Calculated properties

Compound; Symmetry; Case; Theory; Result; measured
CIN; Pmmn, no. 59; -; r2SCAN+D3(BJ); V/N 26.1 Å3/atom; -
Ti3Br2Cl4; P3m1, no. 156; with the lattice vectors of Zr3Br2Cl4; HSE06+D3; "nearest-neighbor distance averaged over all atoms 2.529 Å; average nearest-neighbor distance at the 6-coordinate Ti site 2.529 Å"; -
Li2BeSnSe4; I-4, no. 82; at 1 gigapascals; HSE06; "a-axis lattice constant 5.789 Å; unit cell dimension c 10.68 Å; crystallographic density Dx 4.245 g cm⁻³; nearest-neighbor distance averaged over all atoms 2.339 Å; shortest Sn–X distance (X in the first shell) 2.531 Å; d_max from Sn to its first coordination shell 2.531 Å"; -
Mo2VReS8; Imm2, no. 44; +2.4% biaxial strain parallel to (010); HSE06; calculated minimum direct band gap 1.435 eV; -
double perovskite barium iron molybdate; Fm-3m, no. 225; -; WC; magnetization M 0.40 μB/atom; saturation moment per atom = 0.36 μB (powder, SQUID magnetometry)
VGe2; I4/mmm; -; PBEsol; "average DOS within approximately ±0.2 eV of the Fermi level 0.428 states/eV per atom; mean Fermi velocity ⟨vF⟩ 4.827 10⁵ m/s"; -
C3H5NTe2; P-1; at 4 GPa; r2SCAN+D3(BJ); V/N 11.8 Å3/atom; -
MnBeZn2S4; I-42m, no. 121; with the lattice vectors of MgBeZn2S4; r²SCAN; "nearest-neighbor distance averaged over all atoms 2.222 Å; average nearest-neighbor distance at the 4-coordinate Mn site 2.420 Å"; -